First-principles data

According to SCAN0, wurtz-kesterite ZnAg<sub>2</sub>SiS<sub>4</sub> (under uniaxial strain of +3% in the [010] direction, other dimensions fixed) has a theoretical band gap of 3.79 eV. Experimentally, unstrained ZnAg2SiS4 (Pc) has an optical gap of 3.28 eV (at an unstated temperature, by diffuse reflectance spectroscopy).

According to r2SCAN+D3(BJ), Pt<sub>3</sub>VSe<sub>6</sub>Te<sub>2</sub> (space group P3m1, No. 156) (uniaxial strain ∥ [11-20]: +2%) has a unit-cell parameter a of 3.775 angstrom, a lattice parameter c of 20.92 angstrom, a density of 8.663 g/cm^3, a mean nearest-neighbour distance of 2.558 angstrom, a min. Te–1NN distance of 2.645 angstrom and a longest center-to-vertex distance in the Te coordination polyhedron of 2.656 angstrom.

At the PBEsol level, calcium titanium lead oxide (CaTiPb<sub>2</sub>O<sub>6</sub>) (space group P4mm, No. 99) ((001) biaxial strain, ε<sub>∥</sub> = +1.5%, ε<sub>⊥</sub> = 0) shows a harmonic mean of the directional hole effective masses of 0.755 m_e, an E<sub>strain</sub> of 4.617 meV/atom and a ⟨σ<sub>∥</sub>⟩ (tension positive) of 3.741 GPa.

At the WC level, FeB-type zirconium monogermanide (under biaxial strain of -2.25% in the (001) plane) shows a DOS within ~0.2 eV of E<sub>F</sub> of 0.230 states/eV per atom.

According to PET-OMat-S (machine-learned potential), TlVBr6 (space group F-43m) (remark: without LO-TO splitting) has a highest phonon wavenumber at q = 0 (without LO–TO splitting) of 214 cm-1.

At the PET-OMat-S (machine-learned potential) level, MnCo2Ni (space group P4/mmm) (remark: not the ground state) shows a Hill-averaged shear modulus G<sub>H</sub> of 106.9 GPa, a Young's modulus (Voigt–Reuss–Hill average) of 246.3 GPa, a stiffness matrix element C11 of 308.9 GPa, a stiffness matrix element C12 of 12.36 GPa, a stiffness matrix element C13 of 66.52 GPa and a stiffness matrix element C33 of 172.1 GPa.

According to HSE06, HgGa2Te2Se2 (space group P1) has a theoretical lowest direct band-gap energy E<sub>dir</sub> of 1.539 eV and a harmonic mean of the directional hole effective masses of 0.280 m_e.

According to PBEsol, the Gd-Au-Mg compound GdAu<sub>2</sub>Mg (space group Fm-3m, No. 225) (with the lattice vectors of GdAu<sub>2</sub>Li) has a θ<sub>D</sub>^el of 157.7 K.